First-principles data

Q: What does DFT (PBEsol) give for AgLaNb₂O₇ (I4̄m2, No. 119) (at 2.5 GPa)?
A: The volume per atom is 14.1 Å3/atom.
In the lab, AgLaNb2O7 (I41/acd) at ambient pressure shows a volume of 14.63 Å³/atom (diffraction).

Task: estimate the vdW-DF-C09 result for Sr₂TiSnO₆ (I4/m, No. 87) (+2% uniaxial strain along [110]).
Answer: volume per atom 12.7 Å3/atom

Q: What does SCC-DFTB (tight binding) give for BC8 Si (+3% biaxial strain in the (001) plane)?
A: The volume per atom is 19.3 Å3/atom.
When unstrained Si (Ia-3) is measured, the volume is 18.26 Å³/atom (diffraction).

Task: estimate the PBE+D3(BJ) result for ordered TiS₁.₇₅Te₀.₂₅ (Pm, No. 6) (-1% biaxial strain in the (001) plane).
Answer: volume per atom 19.1 Å3/atom

Q: What does MACE-MPA-0 (machine-learned potential) give for CdFe₂O₄ (I4₁/amd, No. 141) (remark: doubtful)?
A: The volume per atom is 12.4 Å3/atom.

Task: estimate the PET-OMAD-S+D3(BJ) (machine-learned potential) result for ZrPtS₄ (P2/m, No. 10) (+2% uniaxial strain along [010]).
Answer: volume per atom 18.5 Å3/atom

Q: What does DFT (PBE) give for CsKSnCl6 (F-43m) (-0.8% uniaxial strain along [001])?
A: The volume per atom is 32.2 Å3/atom.

Task: estimate the PET-OMat-S (machine-learned potential) result for TaNbO₅ (I4mm, No. 107).
Answer: volume per atom 19.5 Å3/atom